Computed values

delafossite CuTaN₂, (10-10) biaxial strain, ε = +1.6%; GLLB-SC; conduction-band effective mass 0.48 m_0
Hf₂TiNbN₄ [Cmmm], (001) in-plane biaxial strain of +1%, no out-of-plane cell relaxation; SevenNet-0 (machine-learned potential); energy difference ΔE with respect to the unstrained lattice 4.385 meV/atom; average in-plane stress (σxx + σyy)/2 (tensile > 0) 6.240 GPa
KCuH₂Te₂ [Pm], with the lattice vectors of KNaH₂Te₂; DFT (PBE); orientationally averaged effective hole mass (harmonic average) 0.772 m_0
ZnSiN₂ [R3m]; DFT-LDA; mass per unit volume 4.932 g/cm³; mean nearest-neighbour distance 1.769 Å; unit-cell edge length a 3.039 Å; cell length c 15.34 Å; average Si-site bond length (4 nearest neighbors) 1.810 Å
CsCl-type TlI [Pm-3m]; rev-vdW-DF2; bulk elastic modulus 21 GPa [observed: TlI (Cmcm): bulk modulus 17.1 GPa]
Mn₂PF [Pm]; DFT (PBE); cell volume per atom 16.3 Å³/atom
MgCd2 [Fd-3m]; DFT (PBE); bulk elastic modulus 46 GPa
PdNiGeSi [Pm], +2.4% uniaxial strain along [100]; DFT (PBEsol) (remark: doubtful: the k-mesh, or the interpolation on it, may be too coarse); energy difference ΔE with respect to the unstrained lattice 1.056 meV/atom; uniaxial tensile stress (negative in compression) 0.429 GPa
W3MoS2Se6 [P3m1], -1.6% biaxial strain in the (0001) plane; PBE+D3(BJ); conduction-band effective mass 0.62 m_0
alpha-NaS [P-62m], +2.4% biaxial strain in the (0001) plane; PET-OMAD-S+D3(BJ) (machine-learned potential); cell volume per atom 21.6 Å³/atom [observed: unstrained NaS (R-3m): volume 26.23 Å³/atom (diffraction)]
GeO₂, 2D sheet; PBE+SOC; ionization energy 8.41 eV
Ag₂Hg [P-6m2]; PBE+D3(BJ); density of states within about 0.2 eV of the Fermi energy 0.295 states/eV per atom; E − E(P6/mmm) -24.03 meV/atom
B₂PN, 2D sheet, strained -3% along both in-plane axes; DFT (PBEsol); ionization energy 4.41 eV
KMoIn₂F₆ [Fm-3m]; HSE06@PBE; calculated band gap 1.77 eV
Li4ClI3 [P3m1]; r2SCAN+rVV10 (remark: doubtful); conduction-band effective mass 0.57 m_0
NaAuC2N2 [R-3], +1% biaxial strain in the (0001) plane, other dimensions held; DFT (PBEsol); energy difference ΔE with respect to the unstrained lattice 0.207 meV/atom; average in-plane stress (σxx + σyy)/2 (tensile > 0) 0.385 GPa